First-principles data

| formula | space group | system | experiment | method | volume [Å³ per atom] |
|---|---|---|---|---|---|
| Sn7C | #215 | - | - | LDA | 28.2 |
| ordered In0.25Ga0.5Al0.25As | #160 | - | - | GFN1-xTB (tight binding) | 23.8 |
| LaAlGe | P-6m2 | - | LaAlGe (I41md): volume = 23.23 Å³/atom (diffraction) | GGA-PBEsol | 22.8 |
| ordered MgSnSe1.5Te0.5 | #8 | (100)-plane biaxial strain: -2% | - | LDA | 24.0 |
| CuInY | #107 | - | - | r2SCAN+SOC | 21.0 |
| CoAuNi | I4mm | - | - | PET-OMat-S (machine-learned potential) | 13.3 |
| Cu2Mg2Sr3As4 | #164 | - | - | r²SCAN | 23.4 |
| CaCdTe2 | #123 | - | - | GGA-PBEsol | 29.3 |